Formula, Space group, System, Functional, Remark, Result, experiment
IrNiCuAl, P4mm, -, vdW-DF-cx, -, density of states within about 0.2 eV of the Fermi level 0.688 states/eV per atom; mean Fermi velocity 3.105 10⁵ m/s, -
Sc2Cu6Ge, C2/m, at 3 GPa, TASK, -, density of states within about 0.2 eV of the Fermi level 0.433 states/eV per atom, -
NiPt2La, #123, -, r2SCAN+SOC, -, density of states within about 0.2 eV of the Fermi level 0.768 states/eV per atom, -
Mo5Ta2Ti, #139, -, HSE, -, density of states within about 0.2 eV of the Fermi level 0.614 states/eV per atom, -
Nb2MoTe6, C2/m, -, SCAN, doubtful, density of states within about 0.2 eV of the Fermi level 0.297 states/eV per atom, -
Ga2CdAu2La, #164, -, mBEEF, -, density of states within about 0.2 eV of the Fermi level 0.473 states/eV per atom, -
Pb2HgZnSe4, Pmmm, -, GGA-PBEsol, -, density of states within about 0.2 eV of the Fermi level 0.307 states/eV per atom, -
Sn3Se4, #12, "(001) biaxial strain, ε = -2%", GGA-PBEsol, -, "density of states within about 0.2 eV of the Fermi level 0.370 states/eV per atom; energy relative to the unstrained cell 4.530 meV/atom; mean in-plane stress, positive in tension -1.284 GPa", -
NiCoTa, #63, -, vdW-DF, -, density of states within about 0.2 eV of the Fermi level 0.741 states/eV per atom, -
YCrFeCoC, Pmmm, -1.5% biaxial strain in the (001) plane, r²SCAN, -, density of states within about 0.2 eV of the Fermi level 0.618 states/eV per atom; spin polarisation near the Fermi level -71.50 %; largest spin moment on one atom 2.214 μB, -
NiRu2Ge2, #107, -, DFT-LDA, "doubtful: the average over energy may be far from the value at the Fermi level itself, and can even change the other way", density of states within about 0.2 eV of the Fermi level 0.919 states/eV per atom, -
AlAu4Ca5, #123, constrained to the Ca5Au4In lattice, r²SCAN, -, density of states within about 0.2 eV of the Fermi level 0.656 states/eV per atom, -
Pd3Tl2SeS, R3m, -, GGA-PBEsol, -, density of states within about 0.2 eV of the Fermi level 0.541 states/eV per atom; shear modulus (Hill average) 19.00 GPa; Young's modulus (Hill average) 52.17 GPa; elastic constant C11 97.13 GPa; elastic constant C12 65.39 GPa; elastic constant C13 46.73 GPa, -
SrZnSi, P-6m2, on the lattice of LaZnSi, WC, -, density of states within about 0.2 eV of the Fermi level 0.404 states/eV per atom; mean Fermi velocity 3.710 10⁵ m/s, -
ZnPtHfMg, #131, "(001) biaxial strain, ε = +1.2%", r²SCAN, -, "density of states within about 0.2 eV of the Fermi level 0.432 states/eV per atom; energy relative to the unstrained cell 2.044 meV/atom; mean in-plane stress, positive in tension 1.326 GPa", -
Mn5ZrHf4, #123, -, r²SCAN, doubtful, density of states within about 0.2 eV of the Fermi level 1.461 states/eV per atom; spin polarisation near the Fermi level -55.14 %, -
C1b MnNiSb, -, "(001) biaxial strain, ε = +2.25%", WC, -, density of states within about 0.2 eV of the Fermi level 0.251 states/eV per atom; mean Fermi velocity 7.958 10⁵ m/s; spin polarisation near the Fermi level 95.57 %; largest spin moment on one atom 3.601 μB, "unstrained MnNiSb (F-43m): ordered moment 3.85 μB (for Mn, XMCD sum rules)"
ZnCu2Pt2, #166, -, mBEEF, -, density of states within about 0.2 eV of the Fermi level 0.431 states/eV per atom, -
Pd2TiHfGe4, #99, -, HSE, -, density of states within about 0.2 eV of the Fermi level 0.437 states/eV per atom; shear modulus (Hill average) 67.63 GPa; Young's modulus (Hill average) 173.4 GPa; elastic constant C11 206.2 GPa; elastic constant C12 111.3 GPa; elastic constant C13 89.23 GPa, -
Mn2BaNP, #63, -, GGA-PBEsol, not the ground state, density of states within about 0.2 eV of the Fermi level 0.762 states/eV per atom; spin polarisation near the Fermi level -26.16 %; largest spin moment on one atom 1.301 μB, -
NiPt4Fe5, #47, -, r²SCAN, -, density of states within about 0.2 eV of the Fermi level 0.584 states/eV per atom; spin polarisation near the Fermi level -47.61 %; largest spin moment on one atom 3.169 μB, -
InMgSb, R3m, -, GGA-PBEsol, -, density of states within about 0.2 eV of the Fermi level 0.344 states/eV per atom, -
CrTi2N, #194, -, GGA-PBEsol, -, density of states within about 0.2 eV of the Fermi level 0.798 states/eV per atom; spin polarisation near the Fermi level -23.74 %; largest spin moment on one atom 1.687 μB, -
NiTa2As, #11, "(100) biaxial strain, ε = +2%", r²SCAN, -, "density of states within about 0.2 eV of the Fermi level 0.506 states/eV per atom; energy relative to the unstrained cell 11.52 meV/atom; mean in-plane stress, positive in tension 6.047 GPa", -